DFT results

Within LDA, the Co-Ni-Cu-Sn compound Co2NiCu3Sn6 [R-3] (at 4 GPa) is found to have a calculated band gap of 0.00 eV.
the Mg-Pd-Au compound MgPd3Au2 [P-3m1] (on the lattice of MgPd3Cu2) was studied in PBEsol (remark: without LO-TO splitting), where its top optical phonon equals 323 cm-1.
Within PET-OMat-S (machine-learned potential), TaV2MoP4 (tantalum vanadium molybdenum phosphide) [Pmm2] is found to have a volume of 14.3 Å³/atom.
Within PBEsol, In6AlAs7 (indium aluminum arsenide) [I-4m2] is found to have a lowest optical phonon at the zone centre (negative if imaginary) of 34.86 cm⁻¹, a mean lattice thermal conductivity at 300 K of 13.92 W/(m K), a lattice thermal conductivity across the c axis at 300 K of 16.00 W/(m K) and a mean lattice thermal conductivity at 300 K with a single isotope of each element of 13.94 W/(m K).
Within r²SCAN+rVV10, wurtzite MgSe (-1.5% biaxial strain in the (10-10) plane) is found to have a volume of 25.6 Å³/atom.
Within LDA, Rb2GeF2Cl4 [I4/mmm] is found to have a volume of 22.3 Å³/atom.
Within rVV10, TaNb2S2Se4 [P3m1] is found to have a density of states within about 0.2 eV of the Fermi level of 0.649 states/eV per atom, a shear modulus (Hill average) of 27.60 GPa, a Young's modulus (Hill average) of 68.50 GPa, an elastic constant C11 of 131.8 GPa, an elastic constant C12 of 27.73 GPa and an elastic constant C13 of 16.78 GPa.
Within PET-MAD-S 1.6 (machine-learned potential), BaHfF6 (barium hafnium fluoride) [R-3m] is found to have a shear modulus (Hill average) of 23.88 GPa, a Young's modulus (Hill average) of 62.88 GPa, an elastic constant C11 of 98.50 GPa, an elastic constant C12 of 47.83 GPa, an elastic constant C13 of 26.56 GPa and an elastic constant C33 of 115.3 GPa.
SrCaRu2Si2 (strontium calcium ruthenium silicide) [P4mm] was studied in rev-vdW-DF2, where its volume equals 21.3 Å³/atom.
delta-NiIn [Pm-3m] was studied in LDA, where its density of states within about 0.4 eV of the Fermi level equals 0.456 states/eV per atom.
Within PBEsol+DMFT, the Mn-Ir compound MnIr3 [P4/mmm] (remark: not the ground state) is found to have a largest lasting moment of a d shell in the paramagnet of 1.628 μB, a largest instantaneous moment of a d shell of 2.560 μB and a mass enhancement of the quasiparticles of 2.294.
Within vdW-DF-cx, the La-Ir-Rh compound La2IrRh [Fm-3m] (remark: doubtful) is found to have a mean Fermi velocity of 3.444 10⁵ m/s.
KSc2BiO6 (potassium scandium bismuth oxide) [R3] (at 8 GPa) was studied in LDA, where its calculated smallest direct gap equals 1.606 eV.
NaKSe (sodium potassium selenide) [P4/nmm] was studied in SCAN, where its calculated smallest direct gap equals 2.198 eV.
Within PBEsol, ScNi2Ge2 (scandium nickel germanide) [I4/mmm] (on the lattice of ScNi2Si2) is found to have a lowest optical phonon at the zone centre (negative if imaginary) of 101.9 cm⁻¹.
KAgCdS2 (potassium silver cadmium sulfide) [P2/c] was studied in DSH+SOC, where its calculated band gap equals 3.68 eV. As measured, KAgCdS2 (alloy, P-3m1) has a band gap of 1.92 eV (diffuse reflectance).
the Ba-Ga-In compound BaGa3In [I4mm] (on the lattice of BaGa3Al) was studied in r2SCAN, where its lowest optical phonon at the zone centre (negative if imaginary) equals 39.36 cm⁻¹.
NbWTiC3 (niobium tungsten titanium carbide) [Amm2] was studied in MS-B86bl, where its energy of formation equals -0.10 eV/atom.
W2Se3Te [P-6m2] was studied in PBEsol (remark: doubtful: it includes the strain energy of another functional's geometry), where its energy of formation equals -0.40 eV/atom.
Within HSE06+D3(BJ), Sn2GeSe6 [R-3] is found to have an energy of formation of -0.35 eV/atom.
Within HSE12s, MnNi2Ga [Fm-3m] is found to have a calculated band gap of 0.00 eV. As measured, MnNi2Ga (phase not stated) has a band gap of 0 eV (metallic, no gap).
BaSr3Mg2As3P [Cm] was studied in PBEsol, where its energy of formation equals -1.06 eV/atom.
Sc2AlN3 (scandium aluminum nitride) [Immm] (-1.5% uniaxial strain along [001], other dimensions held) was studied in HLE17, where its calculated band gap equals 0.96 eV.
Within r2SCAN, Ge-I is found to have a Poisson's ratio (Hill average) of 0.197, a Vickers hardness (empirical estimate) of 8.181 GPa, a longitudinal speed of sound in a polycrystal of 5.214 km/s, a transverse speed of sound in a polycrystal of 3.203 km/s and an elastic Debye temperature of 370.9 K. In the lab, it shows a Poisson's ratio of 0.278 (cubic), a Vickers hardness of 780 kgf/mm² (diamond), a longitudinal speed of sound of 5.295 km/s (cubic, 0 K), a transverse speed of sound of 3.2 km/s (cubic) and a Debye temperature of 360 K (3-layer polytype, calorimetric, fitted where Cm = half of 3R).